| compound | symmetry | case | functional | remark | result | lab value |
|---|---|---|---|---|---|---|
| Rb2CdTiO4 | I-4, tetragonal | - | PBEsol+DMFT | - | largest local d moment surviving at long times in the paramagnet 0.048 Bohr magnetons; largest instantaneous d-electron local moment 1.224 Bohr magnetons | - |
| Ru2Nb2C3 | C2/m, monoclinic | +1% biaxial strain in the (010) plane | PBEsol | - | average DOS within approximately ±0.2 eV of the Fermi level 0.383 states/eV per atom; strain energy per atom 2.536 meV per atom; average in-plane stress (tensile positive) 3.749 GPa | - |
| tin monotelluride | F-43m, cubic | - | r²SCAN | - | calculated density 4.442 g/cm^3; average distance from each atom to its closest neighbor 3.104 Å; a 7.168 Å; minimum nearest-neighbour distance for Sn 3.104 Å | SnTe (Fm-3m): density = 6.45 g/cm³ (298 K) |
| Cs2PbHgCl6 | Fm-3m, cubic | -3.6% uniaxial strain along [111] | HSE06 | - | calculated band gap 2.20 eV | - |
| Hf5Os4Co | P4/mmm, tetragonal | -3% biaxial strain in the (001) plane | HSEsol | - | average DOS within approximately ±0.2 eV of the Fermi level 0.196 states/eV per atom; maximum site-projected spin moment 1.666 Bohr magnetons | - |
| GaBN2 | P3m1 | - | HSE06 | - | calculated Eg (direct) 4.778 eV; hole effective mass (harmonic mean over directions) 0.692 m_0 | - |
| U2OsC2 | I4/mmm, tetragonal | +3.6% biaxial strain in the (001) plane | PBEsol | doubtful | spin polarization ratio near the Fermi energy 21.70 % | - |
| AuAg2Sn3 | P63/mmc, hexagonal | - | LDA | - | average DOS within approximately ±0.4 eV of the Fermi level 0.358 states/eV per atom | - |
| C6H5FN2O2 | P21/c, monoclinic | - | HSE06+D3 | - | V/N 9.7 A^3/atom | volume = 9.74 Å³/atom (120 K, diffraction) |
| scheelite yttrium niobate | - | +1% biaxial strain in the (001) plane | PBEsol | - | V/N 12.3 A^3/atom | unstrained YNbO4 (C2/c): volume = 12.22 Å³/atom (diffraction) |
| Cu2SnS2Te | Imm2, orthorhombic | - | PET-OMAD-S (machine-learned potential) | - | lowest optical phonon frequency at Γ (imaginary shown as negative) 51.48 1/cm | - |
| CdAl4Sb4Se | R3m, rhombohedral | +1.2% uniaxial strain along [11-20] | r²SCAN | - | effective mass of electrons 0.15 m_0 | - |
| Ga2AsTe | P63/mmc, hexagonal | - | HSE06 | without LO-TO splitting | highest phonon wavenumber at q = 0 (without LO–TO splitting) 190 1/cm | - |
| FeMoF6 | R-3, rhombohedral | on the lattice of CuMoF6 | PBEsol | - | average DOS within approximately ±0.2 eV of the Fermi level 1.563 states/eV per atom; spin polarization ratio near the Fermi energy 5.86 %; maximum site-projected spin moment 3.746 Bohr magnetons | - |
| Rh | Fm-3m | +1.2% uniaxial strain along [111] | r²SCAN | - | calculated band gap 0.00 eV | unstrained Rh (Fm-3m): band gap = 0 eV (a metal, no gap) |
| Cd2Zn4S2TeSe3 | Cm, monoclinic | +1% uniaxial strain along [001] | PBEsol | - | effective mass of electrons 0.09 m_0 | - |